Task: estimate the HSE06+D3(BJ) result for In₄Ga₂P₃As₃ (space group Cm) (applied [001]–[010] shear of +1.8%).
Answer: calculated bandgap 1.00 eV

Q: What does optB88-vdW give for W₂Se₃S (space group Cm)?
A: The calculated bandgap is 1.00 eV.

Q: What does HSE06 hybrid DFT give for HfWO₅ (space group I4mm)?
A: The calculated bandgap is 2.99 eV.

Q: What does DFT-LDA give for W2Ti2SSe7 (space group Pm)?
A: The calculated bandgap is 0.00 eV.

Task: estimate the DFT-LDA result for beta-niobium subnitride ((0001) biaxial strain, ε = -1.2%).
Answer: calculated bandgap 0.00 eV
In experiments on unstrained Nb2N (hexagonal, P63/mmc), the band gap is 0 eV (a metal, no gap).

Task: estimate the WC result for Ge₃C (space group P3m1) ((0001) biaxial strain, ε = +1.6%).
Answer: calculated bandgap 0.00 eV

Task: estimate the PBE0 result for 2H-copper scandium oxide (space group P6₃/mmc).
Answer: calculated bandgap 4.43 eV
When CuScO2 (phase not stated) is measured, the band gap is 3.5 eV.

Task: estimate the r2SCAN meta-GGA result for Li₂ScInO₄ (space group I4̄m2).
Answer: calculated bandgap 3.66 eV

Task: estimate the r²SCAN+rVV10 result for InScO₃ (space group P6₃/mmc).
Answer: calculated bandgap 2.68 eV

Task: estimate the GLLB-SC result for B1 barium monotelluride (-3% uniaxial strain parallel to [111]).
Answer: calculated bandgap 2.95 eV

Q: What does RPBE give for zirconium(IV) oxide (space group P4₂/nmc)?
A: The calculated bandgap is 4.08 eV.
As measured, it has a band gap of 5.8 eV (tetragonal).

Q: What does rSCAN give for CuAu-ordered Ga₂PAs (space group P4̄m2)?
A: The calculated bandgap is 1.54 eV.
In the lab, GaP0.5As0.5 (alloy, F-43m) shows a band gap of 2.05 eV.

Q: What does HSE06@PBE give for GaB₂N₂P (space group P3m1) (external pressure of 15 GPa)?
A: The calculated bandgap is 1.15 eV.

Q: What does r2SCAN meta-GGA give for Ru₉Pt (space group P6̄m2)?
A: The calculated bandgap is 0.00 eV.

Q: What does RPBE give for SiGe (space group I4̄m2) ((001) biaxial strain, ε = -2.4%)?
A: The calculated bandgap is 0.41 eV.
Experimentally, Si0.5Ge0.5 (alloy, amorphous) has an optical gap of 1.43 eV (film, hydrogenated a-Si,Ge:H, about 50 at.% Ge, magnetron sputtered, Tauc plot).

Q: What does r2SCAN meta-GGA give for Al5GaAs6 (space group P31m)?
A: The calculated bandgap is 1.72 eV.

Task: estimate the DFT (PBEsol) result for In4Ga3AlN8 (space group P-4) (+2% biaxial strain in the (001) plane).
Answer: calculated bandgap 0.57 eV

Q: What does r2SCAN meta-GGA give for anti-NiAs-type niobium(III) nitride (initially NiAs-type)?
A: The calculated bandgap is 0.00 eV.
When NbN (phase not stated) is measured, the band gap is 0 eV (a metal, no gap).

Q: What does HSE06@PBE give for NaH₂OCl (space group Cmcm) (external pressure of 3 GPa)?
A: The calculated bandgap is 6.99 eV.

Task: estimate the DFT (PBE) result for CrMnO₃ (space group R3).
Answer: calculated bandgap 0.31 eV

Q: What does GFN1-xTB (tight binding) give for SnGeSi₄N₈ (space group Pm) (-2.4% uniaxial strain parallel to [100])?
A: The calculated bandgap is 1.89 eV.

Q: What does GFN1-xTB (tight binding) give for Ge₇Si (space group Pmn2₁) (remark: doubtful: the gap is so narrow that the bands may be crossed or inverted)?
A: The calculated bandgap is 0.04 eV.

Task: estimate the PBE0 result for ZrSi₂O₆ (space group C222).
Answer: calculated bandgap 7.49 eV

Task: estimate the PBE+D3(BJ) result for WMoS₂Se₂ (space group P6̄m2) ((0001) biaxial strain, ε = +0.5%).
Answer: calculated bandgap 0.48 eV
In experiments on WMoS2Se2 (alloy, P63/mmc), the optical gap is 1.74 eV (nanostructure, UV-Vis absorbance).